H4S2SeTeY4 [C2/m, no. 12]
functional: PET-OMAD-S (machine-learned potential)
ΔH_f: -1.5 eV atom⁻¹

AgAlSc2 [P4/mmm, no. 123]
functional: r2SCAN meta-GGA
ΔH_f: -0.4 eV atom⁻¹

LaAgCdAs2 [P3m1]
functional: HSE06 hybrid DFT
ΔH_f: -0.8 eV atom⁻¹

C2GePb5 [R3m, no. 160]
functional: r2SCAN meta-GGA
ΔH_f: 0.8 eV atom⁻¹

H2Rb2SSe [Pm, no. 6]
functional: rSCAN
remark: doubtful: it includes the strain energy of another functional's geometry
ΔH_f: -0.9 eV atom⁻¹

MgCd2HgS4 [Pm]
functional: PET-MAD-S 1.6 (machine-learned potential)
ΔH_f: -0.9 eV atom⁻¹

CoNi3Rh2Zn6 [Immm, no. 71]
functional: r2SCAN meta-GGA
ΔH_f: -0.3 eV atom⁻¹

AgHg2InTe4 [I-42m, no. 121]
functional: DFT-LDA
remark: doubtful: it includes the strain energy of another functional's geometry
ΔH_f: -0.2 eV atom⁻¹

rock-salt OSr [Fm-3m, no. 225]
functional: DFT (PBEsol)
ΔH_f: -2.8 eV atom⁻¹
measured: formation enthalpy -592 kJ/mol (298 K, Kubaschewski thermochemical tables)

IrNiPtV [Pmmm, no. 47]
functional: DFT (PBEsol)
ΔH_f: -0.4 eV atom⁻¹

In2Mg6Pt [P-62m, no. 189]
functional: HSE06 hybrid DFT
remark: doubtful: it includes the strain energy of another functional's geometry
ΔH_f: -0.4 eV atom⁻¹

B4GaP4Sb [I-4, no. 82]
functional: r2SCAN meta-GGA
ΔH_f: -0.2 eV atom⁻¹

CoMo2Ta3 [P4/mmm, no. 123]
functional: HSE06 hybrid DFT
ΔH_f: -0.1 eV atom⁻¹

Cd2AsI [I-42d]
functional: PET-MAD-S 1.6 (machine-learned potential)
ΔH_f: -0.5 eV atom⁻¹

HfPtS6Zr [P3m1, no. 156]
functional: r2SCAN+rVV10
remark: doubtful: it includes the strain energy of another functional's geometry
ΔH_f: -1.4 eV atom⁻¹

InNi6Ta [P-6m2, no. 187]
functional: r2SCAN+rVV10
ΔH_f: -0.2 eV atom⁻¹

Ag2BO4Sc [I-4, no. 82]
functional: r2SCAN meta-GGA
ΔH_f: -2.0 eV atom⁻¹

I3KSr [Cmcm, no. 63]
functional: DFT (PBEsol)
ΔH_f: -1.8 eV atom⁻¹

B2Ta [P63/mmc, no. 194]
functional: DFT-LDA
ΔH_f: -0.7 eV atom⁻¹
measured: B2Ta (AlB2 type, P6/mmm): formation enthalpy -52 kcal/mol (298 K)

Pd5SbGe [P4/mmm]
functional: vdW-DF3-opt2
remark: doubtful: it includes the strain energy of another functional's geometry
ΔH_f: -0.4 eV atom⁻¹

LaTaTe4 [Cmc21]
functional: DFT-LDA
remark: doubtful: it includes the strain energy of another functional's geometry
ΔH_f: -0.6 eV atom⁻¹

Hg4MgSe2Te3 [R3m, no. 160]
functional: LAK
remark: doubtful: it includes the strain energy of another functional's geometry
ΔH_f: -0.2 eV atom⁻¹

CaLaS2 [P4/mmm, no. 123]
functional: r2SCAN meta-GGA
ΔH_f: -2.4 eV atom⁻¹

AuInSb2 [Pmm2, no. 25]
functional: PBEsol+SOC
remark: doubtful: it includes the strain energy of another functional's geometry
ΔH_f: 0.0 eV atom⁻¹